Measurements on Bi2SeO5 (Aem2) find a = 11.425, b = 16.244, c = 5.487 Å (293 K, diffraction, on the paper's own axes). With r²SCAN+D3(BJ), we obtain for alpha-Bi2SeO5 (Aem2) (+1.5% biaxial strain in the (010) plane) an a of 11.53 Å, a unit cell dimension b of 16.10 Å, a unit-cell parameter c of 5.562 Å, a D_calc of 7.423 g/cm3, a mean distance to the closest neighbouring atom of 1.928 Å and a distance from selenium to the closest atom in its first coordination shell of 1.698 Å.